{"formula": "AlB2-type tantalum diboride", "sg": "P6/mmm, hexagonal", "experimental value": "a = 3.074, c = 3.29 Å (AlB2 type), density 12.38 g/cm³", "xc": "PBEsol", "lattice constant a [Å]": 3.088, "lattice constant c [Å]": 3.288, "density [g/cm³]": 12.39, "mean distance to the nearest neighbour [Å]": 1.997}
{"formula": "Al1 Ta1", "sg": "C2/m, monoclinic", "xc": "PBEsol", "lattice constant a [Å]": 10.69, "lattice constant b [Å]": 2.815, "lattice constant c [Å]": 5.002, "density [g/cm³]": 10.38, "mean distance to the nearest neighbour [Å]": 2.792, "β of the conventional cell [°]": 117.9}
{"formula": "Ba1 Cl2 F2 Hg1", "sg": "R-3m, rhombohedral", "xc": "PBEsol", "lattice constant a [Å]": 5.195, "lattice constant c [Å]": 19.34, "density [g/cm³]": 4.925, "mean distance to the nearest neighbour [Å]": 2.397}
{"formula": "S5 Ta2", "sg": "C2/m, monoclinic", "case": "at 1 GPa", "xc": "PBEsol", "lattice constant a [Å]": 14.79, "lattice constant b [Å]": 4.694, "lattice constant c [Å]": 4.914, "density [g/cm³]": 5.084, "mean distance to the nearest neighbour [Å]": 2.277, "shortest distance from Ta to its first shell of neighbours [Å]": 2.181}
{"formula": "cadmium(II) chloride", "sg": "R-3m, rhombohedral", "case": "(0001)-plane biaxial strain: -1%", "experimental value": "unstrained CdCl2 (hexagonal, R-3m): a = 3.854, c = 17.46 Å, density 4.047 g/cm³ (298 K)", "xc": "PBE+D3(BJ)", "lattice constant a [Å]": 3.819, "lattice constant c [Å]": 17.63, "density [g/cm³]": 4.100, "mean distance to the nearest neighbour [Å]": 2.648, "shortest distance from Cl to its first shell of neighbours [Å]": 2.648, "longest distance from Cl to its first shell of neighbours [Å]": 2.648}
{"formula": "Ag2 Cr1 O4 Ti1", "sg": "Imma, orthorhombic", "xc": "PBE+U", "lattice constant a [Å]": 6.048, "lattice constant b [Å]": 10.57, "lattice constant c [Å]": 6.343}
{"formula": "ordered Zr0.75Ti0.25O2", "sg": "Amm2, orthorhombic", "xc": "PBE", "lattice constant a [Å]": 3.582, "lattice constant b [Å]": 7.113, "lattice constant c [Å]": 10.60, "density [g/cm³]": 5.527, "mean distance to the nearest neighbour [Å]": 2.007}
{"formula": "Cd1 O3 Pb1 Zn1", "sg": "P4mm, tetragonal", "xc": "r2SCAN+rVV10", "lattice constant a [Å]": 4.047, "lattice constant c [Å]": 11.56, "density [g/cm³]": 7.594, "mean distance to the nearest neighbour [Å]": 2.153, "shortest distance from O to its first shell of neighbours [Å]": 2.047, "longest distance from O to its first shell of neighbours [Å]": 2.353}
{"formula": "Ge4 S1 Se1 Te2", "sg": "Pm, monoclinic", "xc": "PBEsol", "lattice constant a [Å]": 4.152, "lattice constant b [Å]": 4.003, "lattice constant c [Å]": 11.45, "density [g/cm³]": 5.736, "mean distance to the nearest neighbour [Å]": 2.660, "β of the conventional cell [°]": 92.42}
{"formula": "TaNbO5", "sg": "Pmm2", "case": "-2% biaxial strain in the (100) plane", "xc": "PBE", "lattice constant a [Å]": 3.914, "lattice constant b [Å]": 12.80, "lattice constant c [Å]": 3.873, "density [g/cm³]": 6.055, "mean distance to the nearest neighbour [Å]": 1.898, "shortest distance from Nb to its first shell of neighbours [Å]": 1.803}
{"formula": "Al2 Ga1 In1 N4", "sg": "I-4, tetragonal", "xc": "PBE", "lattice constant a [Å]": 4.606, "lattice constant c [Å]": 9.126, "density [g/cm³]": 5.051, "mean distance to the nearest neighbour [Å]": 1.949}
{"formula": "Ge4 Ni1 Pd2 Pt1", "sg": "Pm, monoclinic", "xc": "PBE", "lattice constant a [Å]": 5.685, "lattice constant b [Å]": 3.635, "lattice constant c [Å]": 6.192, "density [g/cm³]": 9.825, "mean distance to the nearest neighbour [Å]": 2.470, "β of the conventional cell [°]": 90.04}
{"formula": "rutile-type nickel difluoride", "experimental value": "a = 4.651, c = 3.084 Å (tetragonal), density 4.7 g/cm³ (298 K)", "xc": "PBEsol", "lattice constant a [Å]": 4.629, "lattice constant c [Å]": 3.040, "density [g/cm³]": 4.930, "mean distance to the nearest neighbour [Å]": 1.981}
{"formula": "Mg1 O5 Si1 Sn1", "sg": "Amm2, orthorhombic", "case": "+0.8% uniaxial strain parallel to [001]", "xc": "r2SCAN", "lattice constant a [Å]": 9.816, "lattice constant b [Å]": 3.689, "lattice constant c [Å]": 9.836, "density [g/cm³]": 4.683, "mean distance to the nearest neighbour [Å]": 1.866, "shortest distance from Si to its first shell of neighbours [Å]": 1.683}
{"formula": "Al1 Ga1 O3", "sg": "R3m, rhombohedral", "xc": "PBEsol", "lattice constant a [Å]": 3.076, "lattice constant c [Å]": 17.54, "density [g/cm³]": 5.013, "mean distance to the nearest neighbour [Å]": 1.888}
{"formula": "Li2TaNbO6", "sg": "Fm-3m", "case": "at 5 GPa", "xc": "r2SCAN", "lattice constant a [Å]": 7.806, "density [g/cm³]": 5.359, "mean distance to the nearest neighbour [Å]": 2.112, "shortest distance from Li to its first shell of neighbours [Å]": 2.760, "longest distance from Li to its first shell of neighbours [Å]": 2.760, "change in volume [%]": -2.255}
{"formula": "WHfSi2O8", "sg": "Imm2", "case": "+1% biaxial strain in the (001) plane", "xc": "r2SCAN", "lattice constant a [Å]": 6.286, "lattice constant b [Å]": 6.306, "lattice constant c [Å]": 6.001, "density [g/cm³]": 7.630, "mean distance to the nearest neighbour [Å]": 1.802, "shortest distance from Hf to its first shell of neighbours [Å]": 2.000}
{"formula": "wurtzite AlAs", "sg": "P63mc", "experimental value": "AlAs (cubic, F-43m): density 3.76 g/cm³ (300 K)", "xc": "PBE", "lattice constant a [Å]": 4.045, "lattice constant c [Å]": 6.646, "density [g/cm³]": 3.594, "mean distance to the nearest neighbour [Å]": 2.479, "shortest distance from As to its first shell of neighbours [Å]": 2.479, "longest distance from As to its first shell of neighbours [Å]": 2.490}
{"formula": "ordered Ta1.5Nb0.5O5", "sg": "Pm, monoclinic", "xc": "PBEsol", "lattice constant a [Å]": 3.879, "lattice constant b [Å]": 3.840, "lattice constant c [Å]": 12.98, "density [g/cm³]": 6.833, "mean distance to the nearest neighbour [Å]": 1.906, "β of the conventional cell [°]": 90.11}
{"formula": "ordered W0.5Mo0.5Al5", "sg": "P312, trigonal", "case": "(0001)-plane biaxial strain: +1%", "xc": "PBEsol", "lattice constant a [Å]": 4.931, "lattice constant c [Å]": 8.799, "density [g/cm³]": 4.926, "mean distance to the nearest neighbour [Å]": 2.740, "shortest distance from W to its first shell of neighbours [Å]": 2.740, "longest distance from W to its first shell of neighbours [Å]": 2.847}
{"formula": "WZ gallium(III) arsenide", "case": "-2.4% uniaxial strain parallel to [1-100]", "experimental value": "unstrained GaAs (F-43m): density 5.32 g/cm³ (semi-insulating); unstrained GaAs (P63mc): a = 3.989, c = 6.564 Å (powder)", "xc": "PBEsol", "lattice constant a [Å]": 3.947, "lattice constant c [Å]": 6.630, "density [g/cm³]": 5.285, "mean distance to the nearest neighbour [Å]": 2.438, "shortest distance from As to its first shell of neighbours [Å]": 2.438, "longest distance from As to its first shell of neighbours [Å]": 2.469}
{"formula": "Nb1 O4 W1", "sg": "Cmmm, orthorhombic", "case": "at 4 GPa", "xc": "PBE", "lattice constant a [Å]": 7.065, "lattice constant b [Å]": 7.011, "lattice constant c [Å]": 2.781, "density [g/cm³]": 8.216, "mean distance to the nearest neighbour [Å]": 1.997, "mean distance from the W site to its 6 nearest neighbours [Å]": 2.017}
{"formula": "Ca3 Fe3 Sb4", "sg": "Fdd2, orthorhombic", "xc": "PBE", "lattice constant a [Å]": 13.83, "lattice constant b [Å]": 14.00, "lattice constant c [Å]": 9.875}
{"formula": "O6 Ru1 Sr2 Zr1", "sg": "I4/m, tetragonal", "xc": "LDA", "lattice constant a [Å]": 5.586, "lattice constant c [Å]": 8.016, "density [g/cm³]": 6.155, "mean distance to the nearest neighbour [Å]": 2.092}